Within DFT (r2SCAN), Na2NbVS4 (P-6m2) is found to have a calculated widest gap in the density of states around E<sub>F</sub> of 0.250 eV and a calculated energy gap between occupied and unoccupied states of 0.250 eV.
tetragonal zinc(II) bromide (ZnBr<sub>2</sub>) (I-42d, no. 122) was studied in hybrid DFT (HSE06), where its calculated widest gap in the density of states around E<sub>F</sub> equals 4.623 eV and its calculated energy gap between occupied and unoccupied states equals 4.623 eV.
Within hybrid DFT (HSE06), barium-site cesium (CsBa) (site 3 of 3) in hexagonal Ba<sub>4</sub>Nb<sub>2</sub>O<sub>9</sub> (P6<sub>3</sub>/m, no. 176) (on 1 of 8 sublattice sites) is found to have a calculated widest gap in the density of states around E<sub>F</sub> of 3.913 eV, a calculated energy gap between occupied and unoccupied states of 0.965 eV, a M<sub>tot</sub> per cell of 1 Bohr magnetons and a largest local spin magnetic moment μ<sub>spin</sub> of 0.331 Bohr magnetons.
Within sX-LDA, Ga substituting for Ge in SrGeBr4 (C2) (1 in 6) is found to have a calculated widest gap in the density of states around E<sub>F</sub> of 1.369 eV, a calculated energy gap between occupied and unoccupied states of 1.144 eV, a M<sub>tot</sub> per cell of 1 Bohr magnetons and a largest local spin magnetic moment μ<sub>spin</sub> of 0.396 Bohr magnetons.
Within hybrid DFT (HSE06), a neutral potassium monovacancy (VK) in tetragonal Rb<sub>2</sub>KNbO<sub>4</sub> (I-42m, no. 121) (40-site supercell) is found to have a calculated widest gap in the density of states around E<sub>F</sub> of 4.468 eV, a calculated energy gap between occupied and unoccupied states of 0.081 eV, a M<sub>tot</sub> per cell of 1 Bohr magnetons and a largest local spin magnetic moment μ<sub>spin</sub> of 0.135 Bohr magnetons.
A neutral zinc-on-tellurium antisite defect (ZnTe) (site 2 of 3) in trigonal Mg<sub>4</sub>Zn<sub>4</sub>S<sub>5</sub>Te<sub>3</sub> (P3m1, no. 156) (64-site supercell) was studied in hybrid DFT (HSE06), where its calculated widest gap in the density of states around E<sub>F</sub> equals 0.941 eV and its calculated energy gap between occupied and unoccupied states equals 0.941 eV.
CsC2N5 (C2/c) was studied in HISS, where its calculated widest gap in the density of states around E<sub>F</sub> equals 6.550 eV and its calculated energy gap between occupied and unoccupied states equals 6.550 eV.
Silicon-site beryllium (BeSi) in trigonal InSiTe<sub>3</sub> (P-31m, no. 162) (on 1 of 6 sublattice sites) was studied in optPBE-vdW, where its calculated widest gap in the density of states around E<sub>F</sub> equals 0.402 eV and its calculated energy gap between occupied and unoccupied states equals 0.000 eV.
Within GW (G₀W₀@r²SCAN), monoclinic Ge<sub>7</sub>Si<sub>5</sub> (Pm, no. 6) is found to have a calculated widest gap in the density of states around E<sub>F</sub> of 0.991 eV and a calculated energy gap between occupied and unoccupied states of 0.991 eV.
Within DFT (r2SCAN), a neutral arsenic monovacancy (VAs) (site 1 of 3) in orthorhombic GaAl<sub>5</sub>P<sub>3</sub>As<sub>3</sub> (Pmm2, no. 25) (24-site supercell) is found to have a calculated widest gap in the density of states around E<sub>F</sub> of 0.878 eV and a calculated energy gap between occupied and unoccupied states of 0.000 eV.
Within DD-RSH-CAM, tetragonal InGa<sub>6</sub>AlN<sub>8</sub> (P-4m2, no. 115) is found to have a calculated widest gap in the density of states around E<sub>F</sub> of 3.066 eV and a calculated energy gap between occupied and unoccupied states of 3.066 eV.
trigonal InAl<sub>3</sub>As<sub>3</sub>Sb (P3m1, no. 156) was studied in TASK, where its calculated widest gap in the density of states around E<sub>F</sub> equals 1.482 eV and its calculated energy gap between occupied and unoccupied states equals 1.482 eV.
Within hybrid DFT (HSE06), rhombohedral Y<sub>3</sub>In<sub>3</sub>TiS<sub>8</sub> (R-3m, no. 166) is found to have a calculated widest gap in the density of states around E<sub>F</sub> of 0.463 eV and a calculated energy gap between occupied and unoccupied states of 0.463 eV.
In the lab, undoped SrTiO3 (perovskite, I4/mcm) shows a band gap of 3.22 eV (single crystal, 8 K, photoluminescence). Within hybrid DFT (HSE06), titanium-site manganese (MnTi) in antiferrodistortive strontium titanium trioxide (on 1 of 8 sublattice sites) is found to have a calculated widest gap in the density of states around E<sub>F</sub> of 2.846 eV, a calculated energy gap between occupied and unoccupied states of 2.846 eV, a M<sub>tot</sub> per cell of 3 Bohr magnetons and a largest local spin magnetic moment μ<sub>spin</sub> of 2.712 Bohr magnetons.
Within M05, sulfur-site selenium (SeS) in hexagonal Zn<sub>3</sub>STe<sub>2</sub> (P6<sub>3</sub>mc, no. 186) (on 1 of 8 sublattice sites) is found to have a calculated widest gap in the density of states around E<sub>F</sub> of 2.137 eV and a calculated energy gap between occupied and unoccupied states of 2.137 eV.
In the lab, ZrSe2 (1T, P-3m1) shows a band gap of 1.1 eV. Within GW (G₀W₀@r²SCAN), hexagonal zirconium(IV) selenide (ZrSe<sub>2</sub>) (P6<sub>3</sub>/mmc, no. 194) is found to have a calculated widest gap in the density of states around E<sub>F</sub> of 0.451 eV and a calculated energy gap between occupied and unoccupied states of 0.451 eV.
Bismuth-site antimony (SbBi) in hexagonal LiBaBi (P6<sub>3</sub>/mmc, no. 194) (on 1 of 8 sublattice sites) was studied in DFT-LDA, where its calculated widest gap in the density of states around E<sub>F</sub> equals 0.573 eV and its calculated energy gap between occupied and unoccupied states equals 0.573 eV.
SnSi5N8 (Pm) was studied in GW (G₀W₀@r²SCAN), where its calculated widest gap in the density of states around E<sub>F</sub> equals 4.968 eV and its calculated energy gap between occupied and unoccupied states equals 4.968 eV.
LiLa2AuO2Te2 (P-4m2) was studied in DD-r²SCANH, where its calculated widest gap in the density of states around E<sub>F</sub> equals 2.247 eV and its calculated energy gap between occupied and unoccupied states equals 2.247 eV.
Sulfur-site selenium (SeS) (site 1 of 2) in monoclinic SrB<sub>2</sub>S<sub>4</sub> (P2/m, no. 10) (on 1 of 16 sublattice sites) was studied in hybrid DFT (HSE06), where its calculated widest gap in the density of states around E<sub>F</sub> equals 3.398 eV and its calculated energy gap between occupied and unoccupied states equals 3.398 eV.
Within DFT (r2SCAN), aluminum-site zirconium (ZrAl) in monoclinic WAlO<sub>4</sub> (C2/m, no. 12) (on 1 of 6 sublattice sites) (remark: doubtful: the cell's symmetry or starting geometry may have kept it from a lower structure) is found to have a calculated widest gap in the density of states around E<sub>F</sub> of 0.739 eV and a calculated energy gap between occupied and unoccupied states of 0.000 eV.
In the lab, ZnTe (F-43m) shows a band gap of 2.26 eV (cubic, 300 K). cubic zinc telluride was studied in hybrid DFT (HSE06), where its calculated widest gap in the density of states around E<sub>F</sub> equals 2.241 eV and its calculated energy gap between occupied and unoccupied states equals 2.241 eV.
Within hybrid DFT (HSE06), a neutral Zn-on-Cd antisite (next to 1 S and 3 Se) in CdZn3S3Se (P3m1) (48-atom cell) is found to have a calculated widest gap in the density of states around E<sub>F</sub> of 1.953 eV and a calculated energy gap between occupied and unoccupied states of 1.953 eV.
Within TM, a neutral In vacancy (site 1 of 4) in In4Al3P6As (P1) (28-atom cell) is found to have a calculated widest gap in the density of states around E<sub>F</sub> of 0.289 eV and a calculated energy gap between occupied and unoccupied states of 0.000 eV.
Within r²SCAN+D3(BJ), a neutral selenium monovacancy (VSe) (site 8 of 8) in triclinic Hf<sub>2</sub>ZrTiSe<sub>8</sub> (P1, no. 1) (24-site supercell) is found to have a calculated widest gap in the density of states around E<sub>F</sub> of 0.255 eV and a calculated energy gap between occupied and unoccupied states of 0.000 eV.
Within hybrid DFT (HSE06), a neutral gallium-on-phosphorus antisite defect (GaP) (site 1 of 3) in monoclinic In<sub>5</sub>GaP<sub>3</sub>As<sub>3</sub> (Cm, no. 8) (36-site supercell) is found to have a calculated widest gap in the density of states around E<sub>F</sub> of 0.546 eV and a calculated energy gap between occupied and unoccupied states of 0.000 eV.
A neutral gallium monovacancy (VGa) (site 3 of 3) in orthorhombic Ga<sub>3</sub>AlP<sub>3</sub>As (Pmm2, no. 25) (32-site supercell) was studied in hybrid DFT (HSE06) (remark: doubtful: the moment doesn't fit the electron count, so bands are partly filled on this k-mesh), where its calculated widest gap in the density of states around E<sub>F</sub> equals 1.188 eV, its calculated energy gap between occupied and unoccupied states equals 0.000 eV, its M<sub>tot</sub> per cell equals 2 Bohr magnetons and its largest local spin magnetic moment μ<sub>spin</sub> equals 0.423 Bohr magnetons.
Within hybrid DFT (HSE06), orthorhombic ScAuO<sub>3</sub> (Cmmm, no. 65) is found to have a calculated widest gap in the density of states around E<sub>F</sub> of 2.199 eV and a calculated energy gap between occupied and unoccupied states of 2.199 eV.
Measurements on undoped AgP2BiS6 (P-1) find a band gap of 1.7 eV (powder, 295 K, diffuse reflectance). Within r²SCAN+D3(BJ), Ti substituting for Bi in AgP2BiS6 (P-1) (1 in 4) is found to have a calculated widest gap in the density of states around E<sub>F</sub> of 0.952 eV and a calculated energy gap between occupied and unoccupied states of 0.952 eV.
Cu2MnZrS4 (Fmm2) was studied in DFT (r2SCAN), where its calculated widest gap in the density of states around E<sub>F</sub> equals 1.431 eV and its calculated energy gap between occupied and unoccupied states equals 1.431 eV.
As measured, YTaO4 (C2/c) has a band gap of 5.0 eV (transmittance). M-yttrium orthotantalate was studied in revPBE0, where its calculated widest gap in the density of states around E<sub>F</sub> equals 6.495 eV and its calculated energy gap between occupied and unoccupied states equals 6.495 eV.
Within DD-PBE0, a neutral O vacancy (site 2 of 4) in KLuW2O8 (C2/c) (24-atom cell) is found to have a calculated widest gap in the density of states around E<sub>F</sub> of 2.642 eV, a calculated energy gap between occupied and unoccupied states of 2.354 eV, a M<sub>tot</sub> per cell of 2 Bohr magnetons and a largest local spin magnetic moment μ<sub>spin</sub> of 0.682 Bohr magnetons.